DFT results

Q: What does DFT-r2SCAN give for rhombohedral CdK2GeCl6 (R3, #146)?
A: The lowest optical phonon at the zone centre (negative if imaginary) is 16.48 cm⁻¹.

Q: What does r2SCAN+rVV10 give for orthorhombic Sn4Fe2Ir2CaSr (C222, #21) (remark: not the ground state)?
A: The density of states within about 0.2 eV of the Fermi level is 0.527 states/eV per atom, the spin polarisation near the Fermi level is -2.56 % and the largest spin moment on one atom is 3.044 μB.

Task: estimate the DFT-HSE06 result for triclinic Mo2Y5LaO12 (P1, #1).
Answer: net moment 0.30 μB/atom

Q: What does SG4 give for trigonal YLiTe2 (P-3m1, #164)?
A: The static permittivity is 19.9.

Q: What does MS0 give for rhombohedral LaOH (R-3m, #166)?
A: The calculated band gap is 3.62 eV.

Task: estimate the PET-OMat-S (machine-learned potential) result for hexagonal MgNiSc (P-62m, #189).
Answer: shear modulus (Hill average) 21.17 GPa, Young's modulus (Hill average) 58.22 GPa, elastic constant C11 96.71 GPa, elastic constant C12 71.89 GPa, elastic constant C13 66.82 GPa and elastic constant C33 94.61 GPa

Q: What does DFT-PBEsol give for tetragonal AgPtTi (P4/nmm, #129)?
A: The elastic constant C33 is 263.6 GPa, the elastic constant C44 is 72.79 GPa and the Poisson's ratio (Hill average) is 0.366.

Task: estimate the DFT-r2SCAN result for Sr4YSc7O16 (Pm) (at 2 GPa).
Answer: longest distance from Sc to its first shell of neighbours 2.183 Å and change in volume -1.294 %

Q: What does DFT-PBEsol give for 10H-zinc sulfide (-1.5% biaxial strain parallel to (11-20)) (remark: without LO-TO splitting)?
A: The top optical phonon is 347 cm-1.
Experiment gives unstrained ZnS (F-43m) a highest zone-centre phonon of 277 cm⁻¹ (Raman scattering at room temperature).

Q: What does DFT (LDA) give for cubic Heusler GaMn3 (remark: not the ground state; doubtful; without LO-TO splitting)?
A: The top optical phonon is 280 cm-1.

Task: estimate the DFT-PBEsol result for rhombohedral ZrSrN2 (R-3m, #166).
Answer: bulk modulus 163 GPa

Task: estimate the DFT-PBEsol result for monoclinic yttrium niobate (YNbO4) (P2/c, #13).
Answer: volume 12.0 Å³/atom
In experiments on YNbO4 (C2/c), the volume is 12.36 Å³/atom (diffraction).

Task: estimate the DFT-PBEsol result for monoclinic GaIn2Cu3O6 (C2/m, #12) (remark: without LO-TO splitting).
Answer: top optical phonon 673 cm-1

Task: estimate the DFT-HSE06 result for orthorhombic In2Pt4CdMgBa2 (C222, #21).
Answer: density of states within about 0.4 eV of the Fermi level 0.407 states/eV per atom, shear modulus (Hill average) 20.36 GPa, Young's modulus (Hill average) 56.00 GPa, highest zone-centre vibration of the computed cell 243.9 cm⁻¹, energy of mixing from BaMgPt2In and BaCdPt2In in the I-4m2 structure -2.679 meV/atom and Poisson's ratio (Hill average) 0.375

Task: estimate the G0W0+BSE result for rhombohedral TlCs3F4 (R3m, #160) (-2% biaxial strain parallel to (0001)).
Answer: binding energy of the lowest direct exciton 1.551 eV, energy of the lowest bright exciton 5.707 eV and refractive index at 589 nm with excitons 1.673

Q: What does DFT-HSE06 give for cubic cadmium telluride (uniaxial strain ε = +1% along [001])?
A: The calculated band gap is 1.49 eV.
When unstrained CdTe (F-43m) is measured, the band gap is 1.44 eV (298 K).